indium gallium phosphide InGa4P5 (space group R3m), (11-20) surface plane, 3.9 Å thick; GGA-PBEsol; ionization energy 5.57 eV
4H-silicon carbide(10-10) surface, film thickness: 10.7 Å, termination: H; PW91; ionization energy 5.05 eV
Al3GaIn2P3As3(010) surface (space group Cm), 18.2 Å thick; PBEsol+D3(BJ); ionization energy 5.25 eV
rhombohedral lanthanum aluminate(11-20) surface, 8.1 Å thick; GGA-PBE; ionization energy 6.08 eV
Bi5SbSe9, two-dimensional (2D) nanosheet; HSE06+D3(BJ); ionization energy 6.14 eV
titanium dioxide(B), (110) surface plane, 3.6 Å thick; GGA-PBE; ionization energy 7.36 eV; vs measured: TiO2 (P42/mnm): ionisation energy 8 eV ((110) face)
cubic K2SiF6 (space group Fm-3m), (110) surface, 8.6 Å film; GGA-PBE; ionization energy 8.08 eV
Al2AsP(11-20) surface (space group P3m1), 5.9 Å thick; LAK; ionization energy 5.85 eV